In2MnZnF6 (Fm-3m)
functional: LDA+U
remark: without LO-TO splitting
top zone-centre optical mode: 509 1/cm

YGaP2 (P-4m2)
functional: AM05
remark: without LO-TO splitting
top zone-centre optical mode: 333 1/cm

Rh5Ni (#123), uniaxially strained by +2% along [001]
functional: HSE
remark: without LO-TO splitting
top zone-centre optical mode: 262 1/cm

K3MoO3F3 (#146)
functional: MACE-MPA-0 (machine-learned potential)
remark: without LO-TO splitting
top zone-centre optical mode: 847 1/cm

HfZrPtSe6 (#156)
functional: r2SCAN+D3(BJ)
remark: without LO-TO splitting
top zone-centre optical mode: 268 1/cm

AlC2 (P6/mmm), on the lattice of AlB2
functional: HISS
remark: without LO-TO splitting
top zone-centre optical mode: 372 1/cm

OsPt5 (#65)
functional: HSE
remark: without LO-TO splitting
top zone-centre optical mode: 194 1/cm

Be2Zn3S4Se (#119)
functional: GGA-PBEsol
remark: without LO-TO splitting
top zone-centre optical mode: 590 1/cm

ScGaAlN3 (I4mm), +3% biaxial strain in the (110) plane
functional: GGA-PBEsol
remark: without LO-TO splitting
top zone-centre optical mode: 664 1/cm

Cu2CdIn2Se3S2 (#8)
functional: GGA-PBEsol
remark: without LO-TO splitting
top zone-centre optical mode: 317 1/cm

CaHfN2 (#122)
functional: GGA-PBEsol
remark: without LO-TO splitting
top zone-centre optical mode: 763 1/cm

Au2Al (Cmmm)
functional: HSE
remark: without LO-TO splitting
top zone-centre optical mode: 261 1/cm

In2Ga3Al2As7 (#160)
functional: PET-MAD-S 1.6 (machine-learned potential)
remark: without LO-TO splitting
top zone-centre optical mode: 375 1/cm

ordered RbNa0.5Li0.5S (#115)
functional: GGA-PBEsol
remark: without LO-TO splitting
top zone-centre optical mode: 304 1/cm

HfAg5 (#123), biaxially strained by +2% in the (001) plane
functional: r²SCAN
remark: without LO-TO splitting
top zone-centre optical mode: 163 1/cm

Ga3As3Te4Se2 (#2)
functional: r²SCAN
remark: without LO-TO splitting
top zone-centre optical mode: 166 1/cm

MgSrNF (#160)
functional: GGA-PBEsol
remark: without LO-TO splitting
top zone-centre optical mode: 446 1/cm

tetragonal SrC2 (I4/mmm), -1.2% biaxial strain in the (110) plane
functional: GGA-PBEsol
remark: without LO-TO splitting
top zone-centre optical mode: 1876 1/cm
measured: unstrained SrC2 (I4/mmm): highest zone-centre phonon = 1847 cm⁻¹ (powder, Raman)

In2AlBAs4 (#38), biaxially strained by +0.75% in the (001) plane
functional: MACE-MPA-0+D3(BJ) (machine-learned potential)
remark: without LO-TO splitting
top zone-centre optical mode: 398 1/cm

wurtzite-stannite Cu2CdSiSe4, [100], [001] shear strain component = +2.25%
functional: GGA-PBEsol
remark: without LO-TO splitting
top zone-centre optical mode: 406 1/cm

GaB3N3As (P3m1)
functional: r²SCAN
remark: without LO-TO splitting
top zone-centre optical mode: 1095 1/cm

Cd2Zn3O5 (R3m)
functional: r²SCAN
remark: without LO-TO splitting
top zone-centre optical mode: 578 1/cm

LaThN2I (P21/m), at 2 GPa
functional: MACE-MPA-0 (machine-learned potential)
remark: without LO-TO splitting
top zone-centre optical mode: 563 1/cm

Cu4S3O (#121), pressurized to 5 GPa
functional: r²SCAN
remark: without LO-TO splitting
top zone-centre optical mode: 427 1/cm